Computed values

PBE+D3(BJ) predicts that La₃AlC (No. 221) (-3% biaxial strain in the (001) plane) has a strain energy of 20.43 meV/atom and an average in-plane stress (σ_xx + σ_yy)/2 (tensile > 0) of -4.165 GPa.
DFT (r2SCAN) gives Pt2SnSi (Pmn21) (+1% biaxial strain in the (001) plane) an average DOS within approximately ±0.2 eV of the Fermi level of 0.276 states/eV per atom and an average in-plane stress (σ_xx + σ_yy)/2 (tensile > 0) of 2.112 GPa.
SevenNet-l3i5 (machine-learned potential) predicts that ceria (CeO2) (Fm-3m) has a K_0 of 172 GPa. Measurements on CeO2 (Fm-3m) find a bulk modulus of 220 GPa (powder, high-pressure synchrotron X-ray diffraction).
DFT (r2SCAN) gives WMoSe₂Te₂ (No. 156) (remark: doubtful: it includes the strain energy of another functional's geometry) a heat of formation of -0.40 eV per atom.